DFT results

| compound | space group | system | theory | remark | result | measured |
|---|---|---|---|---|---|---|
| HfTi2N2O | I4mm, No. 107 | - | DFT (LDA) | - | lattice parameter a 3.048 Å; c-axis lattice parameter 12.87 Å; density 8.839 g/cm3; average distance from each atom to its closest neighbor 2.078 Å; closest atom–atom distance 1.986 Å | - |
| YAlO3 | R-3c | (11-20) surface, 7.9 Å film | DFT-r2SCAN | - | conduction band minimum below the vacuum level 2.09 eV | - |
| MoSeTe | P63mc, No. 186 | 2D sheet, layer count 3 | rev-vdW-DF2 | doubtful | conduction band minimum below the vacuum level 5.51 eV | - |
| BeFeNiSi(110) slab | F-43m, No. 216 | 9.5 Å thin film | WC | doubtful: it includes the strain energy of another functional's geometry | specific surface energy 2.36 J/m² | - |
| ordered Li2CdSn0.5Ge0.5S4 | Pm, No. 6 | - | DFT-PBEsol | - | volume 21.6 A^3/atom | - |
| Pt | Fm-3m | neutral Pt interstitial, 27-atom cell | DFT-r2SCAN | - | largest displacement magnitude among host-lattice atoms 0.388 Å | - |
| TiSi (titanium monosilicide) | Cmmm, No. 65 | neutral antisite Si on the Ti sublattice (SiTi), 32-atom host supercell | DFT (LDA) | - | DOS within ~0.4 eV of E_F 0.623 states/eV per atom | - |
| zinc-blende GaN | F-43m | (110) surface, 7.9 Å film | HSE06@PBE | - | calculated band-gap energy 2.76 eV | bulk GaN (zincblende, F-43m): band gap 3.23 eV (direct, modulated photoreflectance) |
| TaSi4C5 | P3m1, No. 156 | Ge incorporated on the Si sublattice (GeSi) (site 1 of 4), 1 out of 16 | DFT-r2SCAN | doubtful: the average over energy may be far from the value at the Fermi level itself, and can even change the other way | DOS within ~0.4 eV of E_F 0.166 states/eV per atom | - |
| antifluorite Na2Se | Fm-3m | (110) surface, 9.7 Å film | DFT-PBE | - | conduction band minimum below the vacuum level 2.59 eV | - |
| ordered Cs0.5Rb0.5GaS2(100) slab | C2, No. 5 | 7.1 Å thin film | DFT-PBE | - | calculated lowest direct bandgap 2.881 eV | - |
| demicheleite-(Cl) (bismuth sulfochloride) | Pnma, No. 62 | - | PBE+D3(BJ) | - | lattice parameter a 7.780 Å; cell length b 3.987 Å; c-axis lattice parameter 9.748 Å | a = 7.75, b = 3.994, c = 9.976 Å (powder X-ray diffraction, on the paper's own axes) |
| ST12 germanium(001) slab | - | H-passivated thin film, t = 5.3 Å | DFT-r2SCAN | doubtful: it includes the strain energy of another functional's geometry | surface formation energy with respect to the bulk and H2 molecules 0.418 J/m² | - |
| t-zirconia(100) slab | - | 9.1 Å thin film | PET-OMat-S (machine-learned potential) | - | specific surface energy 1.36 J/m² | ZrO2 (tetragonal, P42/nmc): mean surface energy 0.9 J/m² (nanostructure, surface enthalpy, nanocrystalline samples, area from XRD crystallite size, oxide melt solution calorimetry) |
| rucklidgeite (PbBi2Te4) | - | 2D sheet, layer count 2 | rev-vdW-DF2 | - | conduction band minimum below the vacuum level 4.61 eV | - |
| ordered Hf0.5Zr0.5N(10-10) slab | R-3m, No. 166 | 5.5 Å thin film | CHGNet 0.3.0 (machine-learned potential) | - | specific surface energy 1.30 J/m² | - |
| CuPt-ordered InGaAs2 | R3m | Sn substituting for Ga, 1 in 7 | MACE-MPA-0 (machine-learned potential) | - | ΔE_sub 0.79 eV | - |
| YB2 (yttrium diboride) | - | thin (11-20)-oriented layer, thickness ≈ 12 Å, Sc substituted for the outermost Y | DFT-PBEsol | - | average distance from each atom to its closest neighbor 2.046 Å; distance between the outermost atomic planes 9.648 Å; d_NN between a substituted site and the rest of the film 2.601 Å | - |
| ordered Hf0.75Zr0.25S1.25Se0.75 | Pm, No. 6 | neutral Se vacancy (VSe) (site 3 of 3), relative to the pure elements, supercell of 36 atoms | PET-OMat-S+D3(BJ) (machine-learned potential) | - | energy of formation 2.87 eV | - |
| InBP2 | R3m | (11-20) surface, 3.6 Å film | DFT-PBE | - | ionization potential (IP) 5.47 eV | - |
| LaMg2Al3 | P6/mmm | Zn substituting for Mg, 1 in 12 | DFT-PBE | - | DOS within ~0.4 eV of E_F 0.447 states/eV per atom | - |
| gamma-TiAl | P4/mmm | (110) surface, 6.0 Å film | DFT-PBEsol | - | vacuum work function 4.12 eV | - |
| ordered Ga2Se1.5Te1.5 | Cm, No. 8 | - | DFT (LDA) | - | DOS within ~0.4 eV of E_F 0.266 states/eV per atom | - |
| GdCo4Ni | Cmmm, No. 65 | - | MACE-MPA-0 (machine-learned potential) | - | volume 13.9 A^3/atom | - |